DFT results

Calculations on KHI2 (space group P63/mmc) with r²SCAN yield a density of 2.654 g/cm³, a mean distance to the nearest neighbour of 2.321 Å, a lattice constant a of 5.451 Å, a lattice constant c of 14.29 Å and a mean distance from I to its nearest neighbour of 1.907 Å.

With DFT-LDA, we obtain for TiSiC2 (space group R3m) a bulk modulus of 203 GPa.

With GGA-PBEsol, we obtain for CsLi2Sb (cesium lithium antimonide) (space group R-3m) an energy of formation of -0.58 eV/atom.

Calculations on D0a Cu3Ti (under uniaxial strain of -1% in the [010] direction) with PET-OMAD-S (machine-learned potential) yield a volume of 12.4 Å³/atom.

Calculations on intermetallic CaAl2La (space group Fm-3m) with r²SCAN yield a density of states within about 0.2 eV of the Fermi level of 0.648 states/eV per atom, a mean Fermi velocity of 4.927 10⁵ m/s, a shear modulus (Hill average) of 30.12 GPa, a Young's modulus (Hill average) of 74.03 GPa, an elastic constant C11 of 63.33 GPa and an elastic constant C12 of 36.59 GPa.

With rVV10, we obtain for Al2ZnGeO6 (space group P-3m1) a lowest optical phonon at the zone centre (negative if imaginary) of 47.70 cm⁻¹.

Calculations on CaSeO4 (space group I-4) with GGA-PBEsol yield a lowest optical phonon at the zone centre (negative if imaginary) of 50.47 cm⁻¹, a mean electronic relative permittivity of 2.031, a long-wavelength refractive index (mean over directions) of 1.425 and a birefringence (extraordinary less ordinary index) of -0.001.

Calculations on Ti3TaCN (space group Imm2) with AM05 yield a density of states within about 0.2 eV of the Fermi level of 0.431 states/eV per atom.

With MACE-MPA-0 (machine-learned potential), we obtain for EuZnSi (europium zinc silicide) (space group P6_3/mmc) a volume of 22.1 Å³/atom. As measured, it has a volume of 23.02 Å³/atom (diffraction).

With TM, we obtain for Ni3AgN (space group Pm-3m) (-1.5% biaxial strain in the (001) plane) a calculated band gap of 0.00 eV.

With r²SCAN, we obtain for NaLiMgS2 (sodium lithium magnesium sulfide) (space group P3m1) (remark: doubtful) a hole mass (harmonic mean over directions) of 1.105 m_e.

With GGA-PBEsol, we obtain for intermetallic Li5Pt (space group P4/mmm) a volume of 16.3 Å³/atom.